First-principles data

1. CeSi (space group Pnma): vdW-DF2 unit-cell edge length a 8.458 Å, b lattice parameter 4.007 Å, cell length c 6.087 Å [experiment: a = 8.301, b = 3.966, c = 5.965 Å (295 K, neutron powder diffraction, on the paper's own axes)]
2. antifluorite K2Te: r2SCAN0 unit-cell edge length a 8.164 Å [experiment: a = 8.17 Å (cF12)]
3. Na2Be4(B2O5)(BO3)2 (space group P1, no. 1): GGA-PBE unit-cell edge length a 8.906 Å, b lattice parameter 12.928 Å, cell length c 15.379 Å
4. parawollastonite-type CdSiO3: r2SCAN+D3 unit-cell edge length a 6.950 Å, b lattice parameter 7.262 Å, cell length c 15.018 Å, lattice angle β 94.69 deg [experiment: a = 6.946, b = 7.256, c = 15.07 Å (on the paper's own axes)]